First-principles data

| compound | space group | system | theory | remark | result | measured |
|---|---|---|---|---|---|---|
| Al$_5$Ag$_2$Sr | No. 71 | Cd incorporated on the Ag sublattice, on 1 of 8 sublattice sites | r²SCAN | - | lattice parameter a 4.187 Å; unit cell dimension b 7.508 Å; unit-cell parameter c 10.18 Å; avg. dopant–NN distance (7 neighbors) 2.764 Å; per-atom volume change ΔV/V$_0$ 0.869 % | - |
| Au$_2$Pd$_9$Mn | No. 123 | - | r²SCAN | - | lattice parameter a 3.926 Å; unit-cell parameter c 11.92 Å | - |
| GaIn$_5$P$_6$ | No. 1 | S incorporated on the P sublattice (site 2 of 3), on 1 of 18 sublattice sites | r²SCAN | - | lattice parameter a 5.843 Å; unit cell dimension b 7.125 Å; unit-cell parameter c 8.302 Å; avg. dopant–NN distance (4 neighbors) 2.609 Å; per-atom volume change ΔV/V$_0$ 0.996 % | - |
| Sn$_3$Pd$_{12}$Ca | No. 123 | Au incorporated on the Pd sublattice (site 2 of 5), 4.17% Au-doped | r²SCAN | - | lattice parameter a 4.050 Å; unit-cell parameter c 15.99 Å; avg. dopant–NN distance (12 neighbors) 2.846 Å; per-atom volume change ΔV/V$_0$ 0.642 % | - |
| Pd$_3$Ge | No. 140 | - | r²SCAN | - | lattice parameter a 5.445 Å; unit-cell parameter c 8.032 Å | - |
| Mg3V2O8 | Cmce | - | HSE | - | lattice parameter a 6.040 Å; unit cell dimension b 11.43 Å; unit-cell parameter c 8.288 Å | a = 6.065, b = 11.442, c = 8.316 Å (orthorhombic, powder XRD, on the paper's own axes) |
| Cu$_3$AlCo$_3$ | No. 8 | - | GGA-PBEsol | - | lattice parameter a 4.416 Å; unit cell dimension b 2.540 Å; unit-cell parameter c 14.39 Å; crystallographic density D$_x$ 8.155 g/cm3; avg. NN distance r$_{NN}$ 2.488 Å; mean Al–neighbor distance (12 nearest neighbors) 2.566 Å | - |
| Nb$_2$Hf$_2$CN$_2$ | No. 5 | B incorporated on the C sublattice, on 1 of 5 sublattice sites | r²SCAN | - | lattice parameter a 6.352 Å; unit cell dimension b 8.982 Å; unit-cell parameter c 4.448 Å; avg. dopant–NN distance (6 neighbors) 2.267 Å; per-atom volume change ΔV/V$_0$ 0.654 % | - |
| RuLaBa$_2$O$_6$ | No. 2 | P incorporated on the Ru sublattice, on 1 of 4 sublattice sites | r²SCAN | not the ground state | lattice parameter a 5.995 Å; unit cell dimension b 5.984 Å; unit-cell parameter c 5.984 Å; avg. dopant–NN distance (6 neighbors) 1.769 Å; per-atom volume change ΔV/V$_0$ -2.732 % | - |
| HfTeSe$_4$ | - | 2D sheet | r²SCAN | - | lattice parameter a 3.856 Å; unit cell dimension b 6.820 Å; thickness between the outermost atoms 3.177 Å | - |
| Al$_2$PdFe | No. 123 | Si incorporated on the Al sublattice, on 1 of 16 sublattice sites | r²SCAN | - | lattice parameter a 2.932 Å; unit-cell parameter c 5.879 Å; avg. dopant–NN distance (9 neighbors) 2.514 Å; per-atom volume change ΔV/V$_0$ -0.535 % | - |
| W | - | - | r²SCAN | - | lattice parameter a 3.168 Å | a = 3.16 Å (bcc, pyrolytic deposit) |
| SrCuGe | P213 | - | r²SCAN | - | lattice parameter a 6.524 Å | - |
| MnPd$_2$Te$_4$ | No. 141 | - | GGA-PBEsol | - | lattice parameter a 7.837 Å; unit-cell parameter c 11.06 Å | - |
| TaP | No. 109 | Te incorporated on the P sublattice, on 1 of 18 sublattice sites | r²SCAN | - | lattice parameter a 3.342 Å; avg. dopant–NN distance (6 neighbors) 2.670 Å; per-atom volume change ΔV/V$_0$ 1.767 % | - |
| ramsdellite TiO$_2$ | No. 62 | Hf incorporated on the Ti sublattice, on 1 of 8 sublattice sites | r²SCAN | - | lattice parameter a 9.507 Å; unit cell dimension b 2.997 Å; unit-cell parameter c 4.917 Å; avg. dopant–NN distance (6 neighbors) 2.065 Å; per-atom volume change ΔV/V$_0$ 3.009 % | - |
| Al$_3$TiZr$_2$ | No. 194 | - | r²SCAN | - | lattice parameter a 5.413 Å; unit-cell parameter c 8.701 Å | - |
| chalcopyrite CuAlS2 | I-42d | Pb substituting for Al, 1 in 8 | r²SCAN | - | lattice parameter a 5.339 Å; unit-cell parameter c 10.67 Å; avg. dopant–NN distance (4 neighbors) 2.650 Å; per-atom volume change ΔV/V$_0$ 3.522 % | - |
| zircon-type ZrSiO$_4$ | - | C incorporated on the Si sublattice, 12.5% C-doped | HSE | - | lattice parameter a 6.601 Å; unit-cell parameter c 5.900 Å; avg. dopant–NN distance (4 neighbors) 1.408 Å; per-atom volume change ΔV/V$_0$ -1.676 % | - |
| delafossite AgAlO2 | R-3m | Ru substituting for Ag, 1 in 7 | r²SCAN | - | lattice parameter a 2.877 Å; unit-cell parameter c 18.39 Å; avg. dopant–NN distance (2 neighbors) 2.031 Å; per-atom volume change ΔV/V$_0$ -0.190 % | - |
| Al$_6$N$_5$P | No. 157 | Ge incorporated on the P sublattice, on 1 of 6 sublattice sites | r²SCAN | - | lattice parameter a 5.606 Å; unit-cell parameter c 5.178 Å; avg. dopant–NN distance (4 neighbors) 2.367 Å; per-atom volume change ΔV/V$_0$ 0.449 % | - |
| Nb$_2$PdS$_6$ | No. 12 | - | r2SCAN+D3(BJ) | - | lattice parameter a 11.81 Å; unit cell dimension b 3.274 Å; unit-cell parameter c 9.940 Å | - |
| BaNiSe2O8 | R-3 | - | r²SCAN | - | lattice parameter a 4.994 Å; unit-cell parameter c 22.60 Å | - |
| SnCu$_3$ | No. 194 | As incorporated on the Cu sublattice, on 1 of 18 sublattice sites | r²SCAN | - | lattice parameter a 5.636 Å; unit-cell parameter c 4.228 Å; avg. dopant–NN distance (12 neighbors) 2.805 Å; per-atom volume change ΔV/V$_0$ 3.654 % | - |